DFT results

crystal & symmetry & system & theory & remark & result & experiment \\
\hline
3R-molybdenum ditelluride & No. 160 & ultrathin sheet, 3 layers thick & LDA & doubtful & electron affinity χ 3.34 eV & MoTe2 (P63/mmc): electron affinity = 4.14 eV (film, 5.6 nm, UPS valence edge combined with the Tauc gap) \\
half-Heusler AuScSn & - & point defect $\mathrm{As_{Sn}}$, site fraction 1/8 & r²SCAN & - & theoretical max. energy gap near E$_F$ 0.225 eV; theoretical HOMO-LUMO energy gap ΔE$_{HL}$ 0.000 eV & - \\
AlGaN$_6$Sc$_4$ & No. 12 & - & PBE0 & - & theoretical band-gap energy 2.37 eV & - \\
ordered Sn$_{0.1}$Si$_{0.4}$Ge$_{0.5}$ & No. 82 & - & LDA & - & a-axis length 8.865 Å; cell length c 5.614 Å & - \\
rutile-type silica & - & point defect $\mathrm{O_{i}}^{0}$, 48-atom simulation cell, O-rich chemical potentials & rev-vdW-DF2 & doubtful: it includes the strain energy of another functional's geometry & formation enthalpy 5.52 eV & - \\
B2 MgSc & - & point defect $\mathrm{Li_{Mg}}$, site fraction 1/16 & PBEsol & - & ΔE$_{sub}$ 0.57 eV & - \\
K3Ta2NbO9 & P4/mmm & neutral O vacancy (site 2 of 4), 30-atom cell & PBEsol & doubtful: the moment doesn't fit the electron count, so bands are partly filled on this k-mesh & total spin magnetic moment of the cell 0.860 μ_B; maximum spin magnetic moment on a single atom 0.109 μ_B & - \\
Zr2MoWTe16 & I422 & - & PBE & doubtful: it includes the strain energy of another functional's geometry & heat of formation -0.29 eV per atom & - \\
ordered Nb$_{0.5}$Ta$_{0.5}$C(1 1 0) slab & No. 123 & t$_{film}$ = 11.1 Å & MACE-MPA-0 (machine-learned potential) & - & surface formation energy 1.72 J/m² & - \\
rock-salt ScP & Fm-3m & (110) surface, 3.7 Å film & LDA & - & electron affinity χ 4.27 eV & - \\
Al$_2$Ga$_3$N$_6$Sc & No. 157 & - & PBEsol & - & a-axis length 5.582 Å; cell length c 5.103 Å; crystal density 4.729 g/cm3; nearest-neighbor distance averaged over all atoms 1.927 Å; shortest interatomic contact 1.880 Å & - \\
B8 magnesium telluride(10-10) slab & - & t$_{film}$ = 14.7 Å & HSEsol & - & ionization energy 6.17 eV & - \\
D023 zirconium trialuminide(1 0 0) slab & No. 139 & t$_{film}$ = 6.0 Å & r²SCAN & doubtful: it includes the strain energy of another functional's geometry & surface formation energy 1.84 J/m² & - \\
Ga6PNAs4 & Cm & - & PBE & - & mean P–neighbor distance (4 nearest neighbors) 2.388 Å; mean N–neighbor distance (4 nearest neighbors) 2.130 Å & - \\
N$_3$Nb$_2$V(1 0 0) slab & No. 31 & t$_{film}$ = 8.7 Å & PBEsol & - & E$_{vac}$ − E$_F$ 3.75 eV & - \\
B$_2$FeNi & No. 119 & point defect $\mathrm{Cu_{Ni}}$, Cu doping level: 25% & PBE & - & density of states within about 0.4 eV of the Fermi energy 0.529 states/eV per atom; spin polarization P close to the Fermi level -26.50 %; total spin magnetic moment of the cell 2.361 μ_B; maximum spin magnetic moment on a single atom 0.737 μ_B & - \\
hexagonal palladium monotelluride & - & point defect $\mathrm{V_{Pd}}^{0}$, 32-atom supercell & AM05 & - & density of states within about 0.4 eV of the Fermi energy 0.508 states/eV per atom & - \\
AuPt$_3$(0 0 1) slab & No. 15 & t$_{film}$ = 6.9 Å & PBE & - & E$_{vac}$ − E$_F$ 5.61 eV & - \\
anti-NiAs-type niobium nitride(10-10) slab & - & t$_{film}$ = 10.3 Å & PBE & - & nearest-neighbor distance averaged over all atoms 2.169 Å; geometric slab thickness excluding atomic radii 9.075 Å; shortest interatomic contact 2.133 Å & - \\
HfZrCO & R3m & neutral C vacancy, 28-atom cell & r²SCAN+SOC & - & density of states within about 0.4 eV of the Fermi energy 0.363 states/eV per atom & - \\
fcc platinum(1 1 0) slab & - & t$_{film}$ = 9.7 Å & RPBE+SOC & - & E$_{vac}$ − E$_F$ 5.01 eV & work function = 5.4 eV ((110) face) \\
W2S3Te & Pmn21 & - & HSE06@PBE & - & theoretical band-gap energy 1.12 eV & - \\
cubic indium phosphide(1 1 0) slab & No. 216 & t$_{film}$ = 8.4 Å & PBEsol+D3(BJ) & doubtful: it includes the strain energy of another functional's geometry & surface formation energy 0.90 J/m² & surface energy = 0.86 J/m² (single crystal, (110) face, indentation bend fracture) \\
FeSi-type OsSi & P213 & - & PW91 & doubtful: it includes the strain energy of another functional's geometry & heat of formation -0.31 eV per atom & formation enthalpy = -65.2 kJ/mol (298 K) \\
C14 Laves phase Ru$_2$Zr & - & - & SevenNet-0 (machine-learned potential) & - & atomic volume 16.8 Å³/atom & volume = 16.23 Å³/atom (diffraction) \\
ordered InP$_{0.4}$As$_{0.6}$ & No. 44 & point defect $\mathrm{O_{i}}^{0}$, relative to the pure elements, supercell of 30 atoms & PBE & - & formation enthalpy -1.32 eV & - \\
As$_2$In$_3$Sb & No. 1 & point defect $\mathrm{Mg_{In}}$ (site 4 of 6), site fraction 1/12 & PET-OMAD-S (machine-learned potential) & - & ΔE$_{sub}$ -0.08 eV & - \\
L10 NiPt(1 1 0) slab & - & t$_{film}$ = 5.7 Å & vdW-DF-C09 & doubtful: it includes the strain energy of another functional's geometry & surface formation energy 2.90 J/m² & - \\
TaScGe2Te2 & P4mm & Bi substituting for Ge, site fraction 1/8 & PBEsol & - & a-axis length 3.871 Å; cell length c 8.331 Å; average distance from the impurity site to the 8 nearest atoms 2.900 Å; ΔV$_{atom}$/V$_{atom}$ 2.938 % & - \\
columbite-type tin dioxide(0 1 0) slab & - & t$_{film}$ = 8.7 Å & rigid-ion Morse (force field) & - & surface formation energy 1.94 J/m² & - \\
HfNi$_2$Si$_2$(1 0 0) slab & No. 139 & t$_{film}$ = 5.6 Å & PBEsol & - & nearest-neighbor distance averaged over all atoms 2.323 Å; geometric slab thickness excluding atomic radii 4.159 Å; shortest interatomic contact 2.175 Å & - \\
marcasite-type ruthenium diantimonide & - & point defect $\mathrm{Co_{Ru}}$, site fraction 1/8 & rSCAN & doubtful: it includes the strain energy of another functional's geometry & ΔE$_{sub}$ 0.60 eV & - \\